Q: What does PBEsol give for tin substituting for silicon (3-fold site) in Yb3Si5 in P31m (1 in 15)?
A: The DOS near EF (about ±0.4 eV) is 3.416 states/eV per atom.

Task: estimate the HSE06 result for ZrCu2Ga(110) in Fm-3m (4.3 Å film).
Answer: workfunction 4.05 eV

Task: estimate the LDA result for zirconium substituting for scandium (8-fold site) in Sc3Zn2Ga in P-3m1 (1 in 18) (remark: doubtful: it includes the strain energy of another functional's geometry).
Answer: ΔE_sub 0.21 eV

Task: estimate the HSE06 result for platinum substituting for sodium (site 1 of 2) in Na2Li2NpO5 in Cm (1 in 8).
Answer: total spin moment ms of the cell 5 μB

Task: estimate the PBEsol result for a neutral germanium vacancy (next to 6 Zr) in HfZrCGe in P-6m2 (32-atom cell).
Answer: DOS near EF (about ±0.4 eV) 0.409 states/eV per atom

Task: estimate the MS2 result for a free-standing 2D crystal of alpha-SnSe (3 layers).
Answer: theoretical smallest valence-to-conduction band gap at the same k-point 1.222 eV
Experimentally, bulk SnSe (orthorhombic layered, Pnma) has a smallest direct gap of 1.06 eV (single crystal, 300 K, spectroscopic ellipsometry).

Task: estimate the PBEsol result for a neutral interstitial copper atom in Na3HgF6 in R3 (30-atom cell).
Answer: DOS near EF (about ±0.4 eV) 0.152 states/eV per atom, spin polarization near the Fermi level -17.14 %, total spin moment ms of the cell 2 μB and maximum spin magnetic moment on a single atom 1.070 μB

Q: What does r2SCAN give for a neutral niobium vacancy (next to 12 Nb and 2 V) in Nb7V in I4/mmm (32-atom cell, V-rich)?
A: The ΔEf is 2.96 eV.

Q: What does HSE06 give for HfNiGa in P-62m?
A: The DOS near EF (about ±0.4 eV) is 0.259 states/eV per atom.

Task: estimate the HSE06 result for ScMnGe(10-10) in P-62m (22.6 Å film).
Answer: theoretical band-gap energy 0.00 eV

Q: What does HSE06 give for ScPdSi(11-20) in P-6m2 (4.2 Å film) (remark: doubtful: it includes the strain energy of another functional's geometry)?
A: The surface energy σ is 1.72 J m⁻².

Q: What does r2SCAN give for HfZrSn2Se8 in P-1 (remark: doubtful: it includes the strain energy of another functional's geometry)?
A: The mixing enthalpy with respect to P-1 HfSnSe4 and P-1 ZrSnSe4 is 0.185 meV atom⁻¹.

Task: estimate the HSE06 result for YAlCO(11-20) in P6_3mc (5.1 Å film).
Answer: surface energy σ 1.91 J m⁻²

Task: estimate the r²SCAN+SOC result for Ba2SrCa in F-43m.
Answer: DOS near EF (about ±0.2 eV) 1.375 states/eV per atom

Q: What does r²SCAN+SOC give for RuIr3Si2 in Pmc2_1 (remark: doubtful: it includes the strain energy of another functional's geometry)?
A: The heat of formation is -0.48 eV atom⁻¹.

Q: What does PBEsol give for cadmium substituting for aluminum (next to 4 Cu) in CoCu3Al5 in C2 (1 in 20)?
A: The DOS near EF (about ±0.4 eV) is 0.569 states/eV per atom, the spin polarization near the Fermi level is -31.15 %, the total spin moment ms of the cell is 3.565 μB and the maximum spin magnetic moment on a single atom is 0.988 μB.